AlGaSb₂ in R3m by AM05 => bulk modulus B 52 GPa
antiperovskite Sc3AlC in Pm-3m by r²SCAN => bulk modulus B 105 GPa
MgGeN₂ in P3m1 by PET-MAD-S 1.6+D3(BJ) (machine-learned potential) => bulk modulus B 140 GPa
ZrWS₄ in P6̄m2 by PBE+D3(BJ) => bulk modulus B 54 GPa
FeSi-type RuSi in P2₁3 by PET-OMAD-S (machine-learned potential) => bulk modulus B 203 GPa
PdPtSi in F4̄3m by SevenNet-l3i5 (machine-learned potential) => bulk modulus B 206 GPa
fcc Fe in Fm-3m by PET-OMat-S (machine-learned potential) (remark: not the ground state) => bulk modulus B 106 GPa; vs experiment: bulk modulus = 127 GPa (fcc, zero-pressure value from linear pressure fit, synchrotron X-ray diffraction)
Nb₂Se₅ in I4/mmm by SevenNet-0 (machine-learned potential) => bulk modulus B 50 GPa
SnSiO₄ in F4̄3m by PBE => bulk modulus B 105 GPa
SnAg₂Au in Amm2 by MACE-MPA-0 (machine-learned potential) => bulk modulus B 70 GPa
B2 RuAl in Pm-3m by MACE-MPA-0 (machine-learned potential) => bulk modulus B 190 GPa; vs experiment: bulk modulus = 208 GPa (polycrystal, experimental column of Table 8)
MgSr₂BaGe₂O₈ in P3̄m1 by r²SCAN => bulk modulus B 101 GPa